DFT results

We ran DFT (r2SCAN) on the potassium rhodium telluride KRhTe2 (space group P-3m1, #164) and found that its E_form is -0.8 eV atom⁻¹.

We ran DFT (PBEsol) on the potassium aluminum niobium oxide KAl2NbO6 (space group R3, #146) and found that its E_form is -2.6 eV atom⁻¹.

We ran DFT (PBEsol) on the lithium indium sulfide LiInS2 (space group I4/mcm, #140) and found that its E_form is -0.8 eV atom⁻¹.

When Cd2TlPN4 (space group Pmn21) is calculated with PET-OMat-S (machine-learned potential), the E_form is 0.1 eV atom⁻¹.

When CdZn3S2Se2 (space group Pm) is calculated with PET-MAD-S 1.6 (machine-learned potential), the E_form is -0.9 eV atom⁻¹.

Experiment gives HfTiO4 (orthorhombic alpha-PbO2 type, disordered, Pbcn) a formation enthalpy of -2034 kJ/mol (powder, 298 K, oxide-melt solution calorimetry with tabulated oxide enthalpies). When ordered Hf0.5Ti0.5O2 (space group I4_1md, #109) is calculated with DFT (r2SCAN), the E_form is -3.5 eV atom⁻¹.

We ran r2SCAN+SOC on the magnesium yttrium copper phosphide MgYCuP2 (space group P3m1, #156) (remark: doubtful: it includes the strain energy of another functional's geometry) and found that its E_form is -1.1 eV atom⁻¹.

When WSn2SSe5 (space group P3m1, #156) is calculated with mBEEF (remark: doubtful: it includes the strain energy of another functional's geometry), the E_form is -0.2 eV atom⁻¹.

When the Zr-Au-Al compound ZrAuAl2 (space group P4/mmm, #123) is calculated with DFT (PBEsol), the E_form is -0.6 eV atom⁻¹.

We ran DFT (PBEsol) on ordered Cs0.5Rb0.5SnF3 (space group Amm2, #38) and found that its E_form is -2.5 eV atom⁻¹.

We ran rMS-RPBEl on Zr3RhCu2Al3 (space group P-62m) and found that its E_form is -0.6 eV atom⁻¹.

When rhombohedral LaGaO3 (space group R-3c, #167) is calculated with r2SCAN+D3(BJ), the E_form is -3.0 eV atom⁻¹.